Calculated properties

DFT-PBEsol run on rhombohedral gadolinium iron borate (space group #155) (remark: in its own antiferromagnetic order) finished: magnetization M = 0.00 μB/atom
vdW-DF3-opt2 run on monoclinic CeTl2P2S7 (space group #14) (remark: in its own antiferromagnetic order) finished: magnetization M = 0.00 μB/atom
r²SCAN+D3 run on trigonal manganese(II) bromide (space group #164) (remark: D3 may have made this false; in its own antiferromagnetic order) finished: magnetization M = 0.00 μB/atom
HSEsol run on double perovskite TaYbBa2O6 finished: magnetization M = 0.10 μB/atom
MS2 run on CuAs2O4 (space group P42/mbc) finished: magnetization M = 0.14 μB/atom; vs expt.: net moment 0.15 μB/atom (at 1.85 K, by SQUID magnetometry, on randomly oriented crystals)
revPBE run on hexagonal Sn3Y5 (space group #193) finished: magnetization M = 0.00 μB/atom
r²SCANh run on monoclinic manganese tungstate (space group #13) (remark: in its own antiferromagnetic order) finished: magnetization M = 0.00 μB/atom
r²SCANh run on α-manganese arsenide (space group #194) finished: magnetization M = 2.00 μB/atom; vs expt.: saturation moment per atom 1.7 μB (NiAs type, 0 K)
DFT-HSE06 run on Mn2Nb Laves phase (remark: in its own antiferromagnetic order) finished: magnetization M = 0.00 μB/atom
HSE06+D3 run on alpha-nickel(II) sulfide (remark: D3 may have made this false; in its own antiferromagnetic order) finished: magnetization M = 0.00 μB/atom
LAK run on trigonal dichromium nitride (space group #162) (remark: in its own antiferromagnetic order) finished: magnetization M = 0.00 μB/atom
LAK run on wüstite (iron(II) oxide) (remark: in its own antiferromagnetic order) finished: magnetization M = 0.00 μB/atom